First-principles data

According to PBE+D3(BJ), a nanosheet of Sb$_2$Te$_3$ (antimony telluride) (R-3m) (2-layer) has a calculated band gap E$_g$ of 0.39 eV. Experimentally, bulk Sb2Te3 (R-3m) has a band gap of 0.3 eV (300 K).
At the PBEsol level, Mo$_2$W$_2$Nb (Fmm2) shows a calculated band gap E$_g$ of 0.00 eV.
According to HSE06@PBE, the (110) surface of GaTaO4 (I41/amd) (4.5 Å film) has a calculated band gap E$_g$ of 4.20 eV. In experiments on bulk GaTaO4 (P2/c), the band gap is 4.61 eV (powder, diffuse reflectance).
At the HSE06 level, a film, in (001) orientation, of Al$_2$Si$_2$O$_7$ (approximately 9 Å thick, indexed in the unit cell of the ordered structure) shows a calculated band gap E$_g$ of 6.53 eV.
According to HSE06, a nanosheet of CdCaBr$_4$ has a calculated band gap E$_g$ of 4.58 eV.
At the LDA level, the GaZn$_2$Ni$_3$(110) surface (P4/mmm) (film 3.9 angstroms in thickness) shows a calculated band gap E$_g$ of 0.00 eV.
According to BLYP, a (10-10) slab of AlN (aluminum nitride) (film 16.3 angstroms in thickness) has a calculated band gap E$_g$ of 2.91 eV. Measurements on bulk AlN (wurtzite, P63mc) find a band gap of 6.2 eV (298 K).
At the PBE level, the cubic boron arsenide(110) surface (film 11.9 angstroms in thickness) shows a calculated band gap E$_g$ of 0.20 eV. Measurements on BAs (cubic, F-43m) find a band gap of 2.1 eV (single crystal, (110) face, approximate, interior of cleaved surface, p-type, possible tip-induced band bending, scanning tunnelling spectroscopy).
According to HSE06, a (111) slab of CaF$_2$ (calcium fluoride) (Fm-3m) (film 15.7 angstroms in thickness) has a calculated band gap E$_g$ of 8.59 eV. In the lab, bulk CaF2 (Fm-3m) shows a band gap of 12.1 eV (bulk).
According to PBEsol+D3(BJ), the (111) surface of antifluorite Li2Se (Fm-3m) (10.3 Å film) has a calculated band gap E$_g$ of 3.47 eV.
At the PBE0+D3(BJ)-ATM level, NbZr$_2$VO$_8$ (I-4) shows a calculated band gap E$_g$ of 3.35 eV.
According to r2SCAN+rVV10, a sheet of WMoTe4 (Pmn21) (4 layers) has a calculated band gap E$_g$ of 0.00 eV.
At the revPBE level, the ordered Na$_{0.5}$Li$_{0.5}$Cl(110) surface (P4/mmm) (film 10.7 angstroms in thickness) shows a calculated band gap E$_g$ of 5.58 eV.
At the HSE06 level, Al$_2$NP (P3m1) shows a calculated band gap E$_g$ of 0.26 eV.
At the r2SCAN+rVV10 level, PtSn$_2$S$_3$Se$_3$ (Cm) shows a calculated band gap E$_g$ of 1.15 eV.
According to PBE, a (101) slab of Ni$_2$B (dinickel boride) (I4/mcm) (film 8.1 angstroms in thickness) has a calculated band gap E$_g$ of 0.00 eV. Measurements on bulk Ni2B (I4/mcm) find a band gap of 0 eV (metallic, no gap).
According to HSE06@PBE, ordered Hf$_{0.5}$Zr$_{0.5}$O$_2$ (Pc) has a calculated band gap E$_g$ of 5.95 eV.
At the HSE06@PBE level, the ZnTl$_2$GeSe$_4$(100) surface (I-42m) (film 4.0 angstroms in thickness) shows a calculated band gap E$_g$ of 1.45 eV.
At the PBEsol level, a (010) slab of Y$_2$O$_3$ (yttrium oxide) (Pccn) (film 18.2 angstroms in thickness) shows a calculated band gap E$_g$ of 2.01 eV. When bulk Y2O3 (cubic, Ia-3) is measured, the band gap is 5.6 eV.
At the PBEsol level, InGa4Al3Sb6As2 (Pm) (remark: doubtful: the gap is so narrow that the bands may be crossed or inverted) shows a calculated band gap E$_g$ of 0.04 eV.
At the HSE06 level, the MnCdS$_2$(11-20) surface (R3m) (film 6.1 angstroms in thickness) (remark: not the ground state) shows a calculated band gap E$_g$ of 2.10 eV. In the lab, bulk Mn0.5Cd0.5S (alloy) shows an optical gap of 2.24 eV (powder, direct-gap plot, (αhν)^2, diffuse reflectance Tauc plot).
According to HSE06, ordered In$_{0.2}$Ga$_{0.8}$As (I-4) has a calculated band gap E$_g$ of 1.07 eV. As measured, In0.2Ga0.8As (alloy, F-43m) has a band gap of 1.13 eV (film, 300 K, direct, epitaxial single crystal on (100) GaAs, n = 1e17 to 1e18 cm-3, electroreflectance).
According to PBE, ordered Ge$_{0.5}$Sn$_{1.5}$SiN$_4$ (Pm) has a calculated band gap E$_g$ of 1.14 eV.
According to PBE+D3, a sheet of InS has a calculated band gap E$_g$ of 2.08 eV.
According to PBE0, the Al$_2$CTe(11-20) surface (R3m) (film 10.8 angstroms in thickness) has a calculated band gap E$_g$ of 1.92 eV.
At the LDA level, a nanosheet of Ti$_2$Te$_2$P (R-3m) (2-layer) shows a calculated band gap E$_g$ of 0.00 eV. Experimentally, bulk Ti2Te2P (rhombohedral tetradymite type, R-3m) has a band gap of 0 eV (metallic, no gap).
At the PBE+rVV10L level, a (001) slab of SrRuO$_3$ (SRO) (Pnma) (film 8.3 angstroms in thickness) shows a calculated band gap E$_g$ of 0.00 eV. In experiments on bulk SrRuO3 (Pnma), the band gap is 0 eV (a metal, no gap).
At the HSE06@PBE level, a film, in (100) orientation, of BeLiAs (around 9 Å in thickness, indices relative to the ordered structure's axes, outermost Li exchanged for Ag) shows a calculated band gap E$_g$ of 1.04 eV.
According to HSE06@PBE, a sheet of WMo2S6 (Cm) (1 layer) has a calculated band gap E$_g$ of 2.24 eV.
According to HSE06@PBE, a nanosheet of alpha-gallium telluride (2-layer) has a calculated band gap E$_g$ of 1.78 eV. In the lab, GaTe (C2/m) shows a band gap of 1.67 eV (nanostructure, 4 layers, room-temperature photoluminescence peak).
According to HSE06@PBE, a (100) slab of ZnSnO$_3$ (zinc metastannate) (C2/m) (film 10.4 angstroms in thickness) has a calculated band gap E$_g$ of 3.26 eV. Experimentally, ZnSnO3 (phase not stated) has a band gap of 3.5 eV (1e+20 carriers per cm³).
According to optB88-vdW, a sheet of In2SeS (P63mc) (3 layers) has a calculated band gap E$_g$ of 0.89 eV.